Simulation summary

PuNiC2 in Amm2, (100) surface; DFT-r2SCAN; γ_surf: 1.6 J m⁻²
In2La in Imma, (011) face; DFT-r2SCAN; electron work function: 3.5 eV
SnNi2 in P6_3/mmc, Cl at an interstitial site; DFT-r2SCAN (remark: for that concentration alone, with the framework broken); interstitial chlorine binding energy: -2.31 eV
HgTmKS3 in Cmcm, (010) face; HSE06, as a correction to r²SCAN+rVV10 (remark: 4f levels left out); E_vac − E_VBM (HSE06): 4.02 eV; EA (HSE06, most stable surface): 1.08 eV
double perovskite Ba2YSbO6 in Fm-3m; DFT-HSE06; computed smallest direct gap: 5.83 eV; computed Eg^SOC: 5.83 eV; crystallographic density Dx: 6.48 g/cm3; energy relative to the most stable decomposition products: -95 meV per atom
Sr6CaHfB6O18 in R-3; DFT-r2SCAN; shear modulus of elasticity: 43 GPa; Young's modulus: 107 GPa
ditungsten boride in I4/mcm; DFT-PBEsol; bulk modulus K: 349 GPa
ZnRh2Ge in Fm-3m; DFT-r2SCAN; ΔEf: -0.5 eV per atom
CdCu2GeTe2Se2 in C2; DFT-r2SCAN; computed E_gap: 0.2 eV
Na3AsS3 in P213; DFT-r2SCAN; cell volume per atom: 22 Å3/atom [experiment: volume 22.45 Å³/atom (diffraction)]
Mo2Sc5 in C2/m; DFT-r2SCAN; bulk modulus K: 83 GPa
GaAu in Pnma; DFT-PBEsol; bulk modulus K: 108 GPa
AuSc3N in Imma, (001) face; DFT-r2SCAN; electron work function: 2.8 eV
Pt9Ho2Ge3 in C2/c, neutral Ho vacancy defect; DFT-r2SCAN (remark: 4f moments left out); vacancy-induced change in total magnetic moment: 0.00 μB
NiMn2 in I4/mmm, (101) face; DFT-r2SCAN; electron work function: 3.6 eV
LuPrSe3 in Cmcm; r²SCAN+rVV10 (remark: 4f moments left out); magnetization M: 0.0 μB per atom